HfGe2Te5 [Cmcm, No. 63] was studied in DFT-HSE06, where its computed Eg equals 0.44 eV. As measured, InSb2Se4Br (C2/m) has a band gap of 1.35 eV (UV-vis diffuse reflectance). InSb2Se4Br [C2/m, No. 12] was studied in r2SCAN+rVV10, where its computed Eg equals 1.27 eV. magnesium indium selenide [P-1, No. 2] was studied in DFT-HSE06, where its computed Eg equals 1.88 eV. Measurements on PbGeO3 (phase not stated) find an optical gap of 3.94 eV (powder, nanostructure, flower-like microstructures of nanorods 100-300 nm wide, optical absorption edge). lead metagermanate [R-3, No. 148] was studied in DD-r2SCANH with spin-orbit coupling, where its computed Eg equals 4.93 eV. Within DFT-HSE06, AuAgRb2Br6 [C2/m, No. 12] is found to have a computed Eg of 0.82 eV. Within DFT-HSE06, ThBe2Te4 [Cccm, No. 66] is found to have a computed Eg of 1.21 eV. Within DFT-HSE06, WNaO3F [P2_1, No. 4] is found to have a computed Eg of 3.49 eV. Within DD-r2SCANH, sodium fluoborate [I4_1/a, No. 88] is found to have a computed Eg of 15.23 eV.